Calculated properties

r2SCAN+D4 gives AgCuS [Cmcm, #63] (remark: doubtful: it includes the strain energy of another functional's geometry) a formation energy of -0.20 eV/atom.
HSE06 predicts that RbCdInI4Br2 [C2, #5] ((001)-plane biaxial strain: -1.5%) has a calculated band gap of 3.00 eV.
HSE06 predicts that Sc5Ag4Sn [P4/mmm, #123] (fixed Sc5Ag4Al cell) (remark: doubtful: the average over energy may be far from the value at the Fermi level itself, and can even change the other way) has a density of states within about 0.2 eV of the Fermi level of 0.535 states/eV per atom.
PBEsol gives hexagonal ZrO [P-62m] a volume of 12.6 Å³/atom. In experiments on ZrO (Fm-3m), the volume is 12.33 Å³/atom (diffraction).
r2SCAN gives Na2CdGeS4 [Pmn21, #31] a mean electron effective mass of 0.29 m_e.
PET-MAD-S 1.6 (machine-learned potential) gives Cs2La2Bi2S [I4/mmm] an elastic constant C44 of 5.92 GPa, a Poisson's ratio (Hill average) of 0.271, a longitudinal speed of sound in a polycrystal of 2.680 km/s, a transverse speed of sound in a polycrystal of 1.502 km/s and an elastic Debye temperature of 140.7 K.
MGGAC predicts that FeSiAl [I4mm] has a net magnetic moment of 0.33 μB/atom.
HSE06 gives Sr2Cu2Cr2TeS5 [Pm, #6] (remark: doubtful) a hole mass (harmonic mean over directions) of 1.049 m_e.
PBEsol gives KLaO2 [P63/mmc] (on the lattice of KYO2) a calculated band gap of 3.21 eV.
r2SCAN predicts that Ba3SrO4 [Cmmm, #65] (remark: doubtful) has a mean electron effective mass of 0.52 m_e.
PBEsol predicts that CeV2 [P6/mmm, #191] (fixed LuV2 cell) has a net magnetic moment of 0.24 μB/atom.
r2SCAN gives a sheet of ScAlCl6 (+0.75% biaxial strain in its plane) a mean electron effective mass of 2.11 m_e.